Simulation summary

stishovite (SiO₂) [P4₂/mnm, tetragonal] by PBEsol => cell parameter a 4.196 Å, lattice constant c 2.679 Å [lab value: a = 4.179, c = 2.665 Å (stishovite, 298 K, X-ray diffraction)]
Sn₂CSi [P3m1, trigonal], nitrogen atom occupying a carbon lattice site (N_C), 25% N by PBE => cell parameter a 3.940 Å, lattice constant c 6.557 Å, ⟨d⟩ from the doped site to its 4 NNs 2.335 Å, lattice volume change on a per-atom basis 0.675 %
PtNi₃Al₄ [C2/m, monoclinic], zinc atom occupying a platinum lattice site (Zn_Pt), 1 in 4 by PBEsol => cell parameter a 5.875 Å, lattice constant b 11.61 Å, lattice constant c 2.903 Å, ⟨d⟩ from the doped site to its 14 NNs 2.730 Å, lattice volume change on a per-atom basis -0.134 %
TeSe₅ [P1, triclinic], bromine atom occupying a selenium lattice site (Br_Se) (site 5 of 5), 10% Br by PBEsol => cell parameter a 4.128 Å, lattice constant b 6.586 Å, lattice constant c 6.776 Å, ⟨d⟩ from the doped site to its 2 NNs 2.914 Å, lattice volume change on a per-atom basis 2.234 %
Li₂MnO₂ [P3̄m1, trigonal], nitrogen atom occupying an oxygen lattice site (N_O), 25% N by PBEsol => cell parameter a 3.129 Å, lattice constant c 5.258 Å, ⟨d⟩ from the doped site to its 7 NNs 2.070 Å, lattice volume change on a per-atom basis -1.990 %
SnSbPS₆ [R3, rhombohedral], indium atom occupying a tin lattice site (In_Sn), 1 in 4 by PBE+D3(BJ) => cell parameter a 6.213 Å, lattice constant c 19.59 Å, ⟨d⟩ from the doped site to its 6 NNs 2.670 Å, lattice volume change on a per-atom basis -0.929 %
Ta2NbN3 [R32] by r2SCAN => cell parameter a 5.096 Å, lattice constant c 8.644 Å
YSc₃AlN₅ [R3m, rhombohedral], carbon atom occupying a nitrogen lattice site (C_N) (site 1 of 5), 1 in 15 by PBE => cell parameter a 3.201 Å, lattice constant c 39.23 Å, ⟨d⟩ from the doped site to its 6 NNs 2.347 Å, lattice volume change on a per-atom basis 0.745 %
Sb8PTe11, sheet by PBE => cell parameter a 8.497 Å, separation of the outermost nuclei along the surface normal 7.517 Å
PdSeS [P21/c] by rev-vdW-DF2 => cell parameter a 5.740 Å, lattice constant b 7.560 Å, lattice constant c 5.652 Å
PdNiGeSi [Pm, monoclinic], aluminum atom occupying a germanium lattice site (Al_Ge) (next to 2 Ge, 2 Ni and 4 Pd), 1 in 8 by PBEsol => cell parameter a 5.474 Å, lattice constant b 3.363 Å, lattice constant c 5.986 Å, ⟨d⟩ from the doped site to its 8 NNs 2.569 Å, lattice volume change on a per-atom basis -0.248 %
Mn₆CuAlC₂ [P4/mmm, tetragonal] by PBEsol => cell parameter a 3.764 Å, lattice constant c 7.558 Å
BiSbTe₃ [C2/m, monoclinic], phosphorus atom occupying a tellurium lattice site (P_Te) (next to 3 Sb), 1 in 18 by PBE+D3(BJ) => cell parameter a 7.418 Å, lattice constant b 4.279 Å, lattice constant c 20.11 Å, ⟨d⟩ from the doped site to its 3 NNs 2.658 Å, lattice volume change on a per-atom basis -2.346 %
SnSi2CGe2 [Imm2] by PBEsol => cell parameter a 3.614 Å, lattice constant b 3.837 Å, lattice constant c 16.45 Å, crystallographic density Dx 4.834 g/cm³, average nearest-neighbor distance ⟨dNN⟩ 2.226 Å, smallest interatomic separation 2.029 Å
Cs₃TaO₈ [I4̄2m, tetragonal], nitrogen atom occupying an oxygen lattice site (N_O) (site 1 of 2), 1 in 16 by r2SCAN => cell parameter a 7.463 Å, lattice constant c 8.314 Å, average distance from the impurity site to its closest neighbour 1.380 Å, lattice volume change on a per-atom basis 0.819 %
Hf₂IrAgSn₂ [R3m, rhombohedral], niobium atom occupying a hafnium lattice site (Nb_Hf) (4-fold site), 1 in 8 by LDA => cell parameter a 4.445 Å, lattice constant c 21.74 Å, ⟨d⟩ from the doped site to its 4 NNs 2.696 Å, lattice volume change on a per-atom basis -0.335 %
Zn4SSe2Te [P3m1] by PBE => cell parameter a 4.078 Å, lattice constant c 13.39 Å, crystallographic density Dx 4.989 g/cm³, average nearest-neighbor distance ⟨dNN⟩ 2.459 Å, smallest interatomic separation 2.363 Å
CdZnO2 [P3m1] by PBEsol => cell parameter a 3.373 Å, lattice constant c 5.630 Å
Sc₂GeSiO₇ [Cm, monoclinic], nitrogen atom occupying an oxygen lattice site (N_O) (site 3 of 5), 7.14% N by r2SCAN => cell parameter a 6.587 Å, lattice constant b 8.651 Å, lattice constant c 4.844 Å, ⟨d⟩ from the doped site to its 2 NNs 1.726 Å, lattice volume change on a per-atom basis 1.159 %
WSiC₂ [P3m1, trigonal], scandium atom occupying a tungsten lattice site (Sc_W) (site 1 of 3), 16.7% Sc by r2SCAN => cell parameter a 3.130 Å, lattice constant c 16.64 Å, ⟨d⟩ from the doped site to its 4 NNs 2.143 Å, lattice volume change on a per-atom basis 1.992 %
MgIn₃ [I4/mmm, tetragonal] by PBE => cell parameter a 4.606 Å, lattice constant c 9.599 Å, crystallographic density Dx 6.013 g/cm³, average nearest-neighbor distance ⟨dNN⟩ 3.257 Å, smallest interatomic separation 3.257 Å
PbGe₇ [Pmm2, orthorhombic] by r2SCAN => cell parameter a 4.112 Å, lattice constant b 8.263 Å, lattice constant c 5.858 Å
Ca₃Au₃PSb₂ [P6̄, hexagonal], sulfur atom occupying an antimony lattice site (S_Sb) (next to 6 Au and 3 Ca), 8.33% S by PBEsol => cell parameter a 7.283 Å, lattice constant c 4.278 Å, ⟨d⟩ from the doped site to its 9 NNs 2.915 Å, lattice volume change on a per-atom basis -0.400 %
B27 TiSi by PBEsol => cell parameter a 6.455 Å, lattice constant b 3.622 Å, lattice constant c 4.963 Å [lab value: a = 6.55, b = 3.64, c = 4.99 Å (published cell of synthetic TiSi, on the paper's own axes)]
ordered MoS₁.₅Se₀.₅ [Pmm2, orthorhombic] by PBE+D3(BJ) => cell parameter a 3.180 Å, lattice constant b 12.27 Å, lattice constant c 5.503 Å
ordered InP₀.₇₅Sb₀.₂₅ [I4̄2m, tetragonal] by PBEsol => cell parameter a 6.041 Å, lattice constant c 12.04 Å, crystallographic density Dx 5.094 g/cm³, average nearest-neighbor distance ⟨dNN⟩ 2.581 Å, mean separation ⟨d⟩ between phosphorus and its 4 closest neighbors 2.565 Å
InGaN2 [P3m1], Si substituting for In (site 2 of 4), 25% Si by PBEsol => cell parameter a 3.288 Å, lattice constant c 21.76 Å, ⟨d⟩ from the doped site to its 4 NNs 1.906 Å, lattice volume change on a per-atom basis -4.975 %
TiO₂ [Pnma, orthorhombic] by PBE => cell parameter a 5.979 Å, lattice constant b 3.772 Å, lattice constant c 9.052 Å, crystallographic density Dx 2.598 g/cm³, average nearest-neighbor distance ⟨dNN⟩ 1.841 Å, smallest interatomic separation 1.785 Å [lab value: TiO2 (phase not stated): density = 4.2 g/cm³ (300 K)]
ordered W₀.₇₅Mo₀.₂₅Se₁.₅Te₀.₅ [P3m1, trigonal], niobium atom occupying a tungsten lattice site (Nb_W) (site 1 of 3), 1 in 9 by rev-vdW-DF2 => cell parameter a 3.375 Å, lattice constant c 26.53 Å, ⟨d⟩ from the doped site to its 6 NNs 2.666 Å, lattice volume change on a per-atom basis 0.411 %
VO2, (100) film, about 11 Å thick by LDA => cell parameter a 2.723 Å, lattice constant b 4.534 Å, average nearest-neighbor distance ⟨dNN⟩ 1.825 Å, separation of the outermost nuclei along the surface normal 11.01 Å
RbCd4As3 [R-3m] by PBEsol => cell parameter a 4.470 Å, lattice constant c 36.67 Å [lab value: a = 4.475, c = 36.946 Å (200 K, diffraction)]
ScCoTe [F4̄3m, cubic] by PBE => cell parameter a 6.059 Å, crystallographic density Dx 6.913 g/cm³, average nearest-neighbor distance ⟨dNN⟩ 2.624 Å, smallest interatomic separation 2.624 Å